Simulation summary

- wurtz-stannite MgCu<sub>2</sub>SiSe<sub>4</sub>, uniaxial [010] strain of +1%, laterally clamped: r2SCAN hole mass (harmonic mean over directions) 0.539 m_e, energy relative to the unstrained cell 0.582 meV/atom, uniaxial stress, positive in tension 0.951 GPa
- C2N2Te2 (space group P212121), at 1 GPa: PET-OMAD-S+D3(BJ) (machine-learned potential) volume 20.2 Å³/atom
- HfRh<sub>6</sub>Au<sub>2</sub> (space group Immm, orthorhombic): PBEsol calculated band gap 0.00 eV
- NbRuCo (space group P6<sub>3</sub>/mmc, hexagonal): HSE06 density of states within about 0.2 eV of the Fermi level 0.453 states/eV per atom, shear modulus (Hill average) 128.3 GPa, Young's modulus (Hill average) 333.6 GPa, elastic constant C11 494.0 GPa, elastic constant C12 199.2 GPa, elastic constant C13 163.3 GPa
- SrTiAs₂O₈ (space group C2/c): r2SCAN density 4.079 g/cm³, mean distance to the nearest neighbour 1.784 Å, lattice constant a 16.70 Å, lattice constant b 5.444 Å, lattice constant c 8.299 Å, β of the conventional cell 116.9 °
- Ti3VCrN5 (space group R3m): PBEsol net magnetic moment 0.20 μB/atom
- YAuOS (space group Cmme), +1% biaxial strain in the (001) plane: HSE06 mean electron effective mass 0.74 m_e
- Sr<sub>3</sub>Ga<sub>2</sub>As<sub>4</sub> (space group C2/c, monoclinic), ε<sub>biax</sub> = -1.6% in the (100) plane: HSE06 longest distance from Ga to its first shell of neighbours 2.533 Å, strain normal to the (100) plane 1.004 %
- In<sub>4</sub>Al<sub>3</sub>P<sub>3</sub>As<sub>4</sub> (space group R3m, rhombohedral), under an applied pressure of 4.5 GPa: HSE06 calculated band gap 1.70 eV
- Zr3VGa2C2 (space group P-3m1): PBEsol density of states within about 0.4 eV of the Fermi level 0.474 states/eV per atom
- PdCo<sub>2</sub>Pt<sub>5</sub>Ni<sub>2</sub> (space group P2/m, monoclinic): HSE06 net magnetic moment 0.93 μB/atom
- C<sub>10</sub>H<sub>4</sub>F<sub>3</sub>NO<sub>2</sub>S (space group P2<sub>1</sub>/c, monoclinic), under an applied pressure of 4 GPa: LDA mean electron effective mass 6.22 m_e
- indium antimonide (space group P6<sub>3</sub>/mmc, hexagonal), under an applied pressure of 1 GPa: PBEsol (remark: doubtful) mean Fermi velocity 8.938 10⁵ m/s
- osmium tetroxide (space group I-42m, tetragonal): rev-vdW-DF2 calculated smallest direct gap 3.231 eV
- Hf6InGaN (space group P3m1): r2SCAN-L density of states within about 0.2 eV of the Fermi level 0.873 states/eV per atom
- Pb<sub>3</sub>HgTe<sub>4</sub> (space group P-1, triclinic), P-1-type ordering: PET-OMat-S (machine-learned potential) shear modulus (Hill average) 13.55 GPa, Young's modulus (Hill average) 34.18 GPa, highest zone-centre vibration of the computed cell 158.3 cm⁻¹, Poisson's ratio (Hill average) 0.261, longitudinal speed of sound in a polycrystal 2.314 km/s, transverse speed of sound in a polycrystal 1.315 km/s
- Mg3STe2 (space group Imm2): LDA mean electron effective mass 0.19 m_e
- CoNiAgAl<sub>3</sub> (space group I4/mmm, tetragonal), ordered, space group I4/mmm, 80% unlike pairs: HSE06 density of states within about 0.4 eV of the Fermi level 0.357 states/eV per atom
- K<sub>2</sub>N<sub>2</sub>Cl (space group C2/m, monoclinic), +2.25% strain applied along the [100] axis: SCAN density of states within about 0.2 eV of the Fermi level 0.536 states/eV per atom
- MgWN2 (space group P63/mmc): MACE-MPA-0 (machine-learned potential) (remark: without LO-TO splitting) highest zone-center phonon frequency 550 cm-1
- As3SeS2Cl3 (space group P1), P1 order with 40% unlike pairs: LDA density of states within about 0.4 eV of the Fermi level 0.290 states/eV per atom
- Sc<sub>2</sub>TeS (space group P4/mmm, tetragonal), in the unit cell of Sc<sub>2</sub>TeSe: PBEsol density of states within about 0.2 eV of the Fermi level 0.703 states/eV per atom, mean Fermi velocity 5.374 10⁵ m/s, shear modulus (Hill average) 32.87 GPa, Young's modulus (Hill average) 84.62 GPa, elastic constant C11 110.6 GPa, elastic constant C12 70.11 GPa
- tetragonal zinc phosphide, -1.2% strain applied along the [001] axis: PBE0@PBE calculated band gap 1.65 eV; vs lab value: unstrained Zn3P2 (P42/nmc): band gap = 1.5 eV (300 K, direct)
- lanthanum bromide (space group P6<sub>3</sub>/mmc, hexagonal): r2SCAN calculated smallest direct gap 2.695 eV; vs lab value: LaBr3 (P63/m): band gap = 5.9 eV
- Bi<sub>2</sub>Sn<sub>3</sub>Sb<sub>6</sub> (space group R3m, rhombohedral): rSCAN (remark: doubtful: it includes the strain energy of another functional's geometry) formation energy 0.03 eV/atom
- Sr<sub>4</sub>N<sub>2</sub>FCl (space group R-3m, rhombohedral): PBEsol formation energy -1.73 eV/atom
- TiV<sub>3</sub>Co<sub>4</sub>Si<sub>4</sub> (space group Pm, monoclinic): PET-OMat-S (machine-learned potential) (remark: without LO-TO splitting) highest zone-center phonon frequency 453 cm-1
- Fr<sub>2</sub>AgBr<sub>6</sub> (space group Fm-3m, cubic): r2SCAN calculated band gap 0.00 eV
- AgIn<sub>2</sub>F<sub>7</sub> (space group R-3m, rhombohedral): SevenNet-0 (machine-learned potential) bulk modulus 76 GPa
- FeSi-type cobalt monogermanide, under biaxial strain of +1.5% in the (111) plane, other dimensions fixed: HSE06 calculated band gap 0.00 eV; vs lab value: unstrained CoGe (P213): band gap = 0 eV (metallic, no gap)
- SnMn<sub>3</sub>STe<sub>3</sub> (space group P3m1, trigonal): r2SCAN net magnetic moment 1.88 μB/atom
- Hg<sub>4</sub>SeS (space group R-3m, rhombohedral): PBEsol density of states within about 0.4 eV of the Fermi level 0.331 states/eV per atom